Calculated properties

[PBEsol] SrCuSb (space group No. 194), +3% isotropic strain within the (0001) plane: atomic volume = 26.0 Å3/atom
[GW (G0W0@PBE)] PbBrI (space group P3m1), -0.8% biaxial strain in the (0001) plane: calculated band gap E_g = 3.39 eV
[PBE] Fe3Ni4 (space group C2/m): average DOS within approximately ±0.2 eV of the Fermi level = 0.957 states/eV per atom, spin polarization near E_F = -65.17 %, largest local magnetic moment (spin contribution) = 2.675 Bohr magnetons
[PET-MAD-S 1.6 (machine-learned potential)] GaB3P4 (space group P-43m): lowest ω_opt(Γ) (< 0 if imaginary) = 194.5 cm^-1
[rSCAN] cubic SrTiO3 (space group No. 221): atomic volume = 11.9 Å3/atom [observed: volume = 11.91 Å³/atom (diffraction)]
[GFN1-xTB (tight binding)] B4P3N (space group P-43m) (remark: without LO-TO splitting): ω_max(Γ) = 831 cm^-1
[MACE-MPA-0 (machine-learned potential)] ZrTa2Si3 (space group No. 164): Voigt–Reuss–Hill shear modulus = 81.21 GPa, Young's modulus (Voigt–Reuss–Hill average) = 200.6 GPa, elastic tensor component C11 = 220.8 GPa, elastic tensor component C12 = 43.34 GPa, elastic tensor component C13 = 102.7 GPa, elastic tensor component C33 = 202.6 GPa
[LDA] CaF2 (space group No. 225), under uniaxial strain of -1.5% in the [110] direction (remark: doubtful: it includes the strain energy of another functional's geometry): E(ε) − E(0) = -1.882 meV atom⁻¹
[PBEsol] PbSi4Ge5 (space group Imm2): heat of formation = 0.12 eV/atom
[PBE] Hf3ZrO8 (space group No. 12): hole eff. mass (directional harmonic avg.) = 2.010 m0
[PET-OMat-S (machine-learned potential)] BaSrHf2Pd4Bi4 (space group No. 160): heat of formation = -0.60 eV/atom
[PBEsol] ZnCdSn2O6 (space group No. 146): average electron effective mass = 0.17 m0
[PBE] Be2Zn3Se2Te3 (space group R3m): elastic tensor component C13 = 28.41 GPa, elastic tensor component C33 = 111.5 GPa, elastic tensor component C44 = 24.66 GPa, Poisson's ratio from the Hill-averaged bulk and shear moduli = 0.274, longitudinal wave velocity of the polycrystalline aggregate = 4.173 km s⁻¹, polycrystalline transverse sound velocity = 2.329 km s⁻¹
[RPBE] NbP (space group No. 109), -3% isotropic strain within the (110) plane: atomic volume = 15.5 Å3/atom
[PBE+rVV10L] Ca2CuFeO4 (space group P4/mmm): average DOS within approximately ±0.2 eV of the Fermi level = 0.358 states/eV per atom, spin polarization near E_F = -55.62 %, largest local magnetic moment (spin contribution) = 2.971 Bohr magnetons
[LDA] PbMnCl6 (space group No. 51) (remark: doubtful: it includes the strain energy of another functional's geometry): heat of formation = -0.85 eV/atom
[SCAN] LiInS2 (space group No. 156): calculated minimum direct energy gap = 1.087 eV [observed: LiInS2 (Pna21): band gap = 3.57 eV (298 K)]
[LDA] GaBAsSb (space group R3m): average DOS within approximately ±0.2 eV of the Fermi level = 0.346 states/eV per atom, avg. Fermi velocity v_F = 9.150 10⁵ m/s
[revTPSS] dhcp Ag, initial structure: P63/mmc: average DOS within approximately ±0.2 eV of the Fermi level = 0.273 states/eV per atom
[GLLB-SC] In2PAs (space group No. 216), -2.4% isotropic strain within the (001) plane: calculated minimum direct energy gap = 0.699 eV
[r2SCAN] SnGe (space group No. 119), under uniaxial strain of +2% in the [110] direction: atomic volume = 23.3 Å3/atom
[r2SCAN+D4] MgZnO2 (space group No. 156): heat of formation = -2.34 eV/atom
[LAK] BiTaSe4 (space group No. 187), using the BiTaS4 cell parameters: calculated band gap E_g = 0.00 eV
[revPBE+D3(BJ)] beta-Sn3N4 (space group No. 176): elastic tensor component C11 = 95.36 GPa, elastic tensor component C12 = 138.8 GPa, elastic tensor component C13 = 63.02 GPa, elastic tensor component C33 = 234.3 GPa, elastic tensor component C44 = 36.06 GPa